Calculated properties

DFT-PBEsol predicts that AlSb [I-4m2] has a DOS within ~0.2 eV of EF of 0.384 states/eV per atom and a mean carrier speed at the Fermi energy of 11.74 10⁵ m/s.
DFT-r2SCAN predicts that Pt3Ge [C2/m] (12 GPa) (remark: doubtful) has a DOS within ~0.2 eV of EF of 0.206 states/eV per atom.
DFT-HSE06 gives baddeleyite-type TiO2 [P2_1/c] a calculated Eg of 3.71 eV. Measurements on TiO2 (anatase, I41/amd) find a band gap of 3.18 eV.
DFT-r2SCAN predicts that Th5Sb3 [P63/mcm] has a volume per atom of 30.8 A^3/atom.
DFT-PBE gives α-Zr (under biaxial strain of +1.5% in the (10-10) plane) a lowest ω_opt(Γ) (< 0 if imaginary) of 71.46 cm⁻¹.
PBE+D3 gives GaIn2N2As [P3m1] (remark: doubtful: the cell isn't fully relaxed) a volume per atom of 18.2 A^3/atom.
MACE-MPA-0 (machine-learned potential) predicts that AgYO3 [P6_3cm] has a volume per atom of 14.2 A^3/atom.
DFT (LDA) predicts that cubic K3Sb [Fm-3m] (at 4 GPa) has a volume per atom of 29.1 A^3/atom. As measured, K3Sb (Fm-3m) at ambient pressure has a volume of 38.29 Å³/atom (diffraction).
PW91 predicts that SnK2Cl6 [Fm-3m] ([110] axis strained uniaxially by +1.2%) has a strain energy of 0.106 meV/atom and a uniaxial stress σ (positive in tension) of 0.168 GPa.
DFT-PBE gives ZrHfSi2O8 [I-4m2] (under biaxial strain of -0.5% in the (110) plane) a (110) out-of-plane strain of 0.583 %.
DFT-r2SCAN predicts that Sn4ZnCdO10 [Amm2] (under biaxial strain of +2% in the (010) plane) has an avg. in-plane stress (+ = tension) of 4.709 GPa.
PBE+U predicts that CoFeCd3O6 [R-3c] has a net magnetization of 0.00 μB/atom.
DFT-r2SCAN gives ZnSn2Pb3Se6 [P4mm] (remark: doubtful: the gap is so narrow that the bands may be inverted) an electron band mass of 0.19 m_0.
DFT-PBEsol gives VTaS5 [Pm] a volume per atom of 20.0 A^3/atom.
DFT-HSE06 predicts that a two-dimensional crystal of Sn3GeSSe2Te (in the unit cell of Pb3GeSSe2Te) (remark: doubtful) has an E_vac − E_CBM of 3.48 eV.
DFT-PBEsol predicts that AgBePt2 [Fm-3m] has a ρ_calc of 15.11 g/cm3, an average nearest-neighbor distance of 2.626 Å, an a of 6.063 Å and an average of the 8 shortest interatomic distances from the Ag site of 2.626 Å.
DFT (LDA) predicts that marcasite FeS2 (+3% (001) biaxial strain, out-of-plane dimension fixed) (remark: doubtful) has a reciprocal of the direction-averaged inverse hole effective mass of 0.936 m_0.
PET-OMat-S (machine-learned potential) gives Cd4Mg2S3Te3 [P3m1] a C44 of 11.82 GPa, a νH of 0.345, a longitudinal wave velocity of the polycrystalline aggregate of 3.667 km s⁻¹, a transverse acoustic velocity vT in polycrystalline form of 1.782 km s⁻¹ and a ΘD (elastic) of 191.8 K.
DFT-PBEsol gives HfO2 [Pca21] a calculated Eg of 4.33 eV. Experimentally, HfO2 (amorphous) has a band gap of 5.7 eV (electron energy loss spectroscopy).
DFT-PBE gives Sn4Ni3Co [R3] a ρ_calc of 9.033 g/cm3, an average nearest-neighbor distance of 2.650 Å, an a of 7.169 Å, a unit-cell parameter c of 8.794 Å and an average of the 13 shortest interatomic distances from the Sn site of 2.915 Å.
DFT-PBEsol predicts that NbRuSr2O6 [P4/mmm] has a formation energy from the elements of -2.54 eV/atom.
MACE-MPA-0 (machine-learned potential) predicts that SnNiMn5Ge [Amm2] has a compression modulus of 77 GPa.
MACE-MPA-0 (machine-learned potential) gives ordered Ta1.5Nb1.5C2 [P3m1] a volume per atom of 13.3 A^3/atom.
DFT-PBEsol gives Ga2AlAs3 [P-4m2] (+4.5% biaxial strain in the (110) plane) an avg. in-plane stress (+ = tension) of 4.270 GPa.